In experiments on unstrained PdCu (Pm-3m), the resistivity is 5.48 μΩ cm (polycrystal, 295 K, resistometry). DFT-r2SCAN gives PdCu (space group R-3m) (keeping the PdAg lattice) a room-temperature resistivity of 6.6 uOhm cm.

DFT-r2SCAN gives KNaCdS2 (space group P2/c) (keeping the KAgCdS2 lattice) a calculated direct gap E_g,dir of 2.087 eV.